Simulation summary

SevenNet-0+D3(BJ) (machine-learned potential) predicts that Sn2CdMgO6 (R3, rhombohedral) ((0001) in-plane biaxial strain of +0.5%) has an energy relative to the unstrained structure of 0.545 meV per atom and a mean biaxial stress (tension positive) of 1.418 GPa. PET-MAD-S 1.6 (machine-learned potential) gives marcasite FeS2 (Pnnm) a volume of 13.5 Å³ per atom. When it is measured, the volume is 13.61 Å³/atom (diffraction). MACE-MPA-0 (machine-learned potential) gives YGaAl6N8 (C2/m) a lowest zone-center optical phonon frequency (negative if imaginary) of -134.0 cm^-1. MACE-MPA-0 (machine-learned potential) gives SiO2 (Ima2, orthorhombic) ((100) in-plane biaxial strain of +2.25%) a volume of 18.9 Å³ per atom. When unstrained SiO2 (P3221) is measured, the volume is 12.54 Å³/atom (diffraction). EAM (force field) predicts that FeNi3 (C2/m, monoclinic) ((001) in-plane biaxial strain of -0.5%) has an energy relative to the unstrained structure of 0.369 meV per atom and a mean biaxial stress (tension positive) of -1.122 GPa. GGA-PBE gives MnHfZr (Imma, orthorhombic) an E_f of -0.03 eV/atom. PBE+D3(BJ) gives W3MoS8 (Imm2) (+1.6% biaxial strain in the (010) plane, other dimensions held) a calculated minimum direct energy gap of 1.496 eV. Measurements on Mo0.25W0.75S2 (alloy, P63/mmc) find an optical gap of 1.9 eV (1 layer, reflectance contrast at room temperature). GGA-PBEsol gives Fe3Mn (Pm-3m, cubic) ((001) in-plane biaxial strain of +1.5%) (remark: doubtful; without LO-TO splitting) an ω_max(Γ) of 202 cm^-1.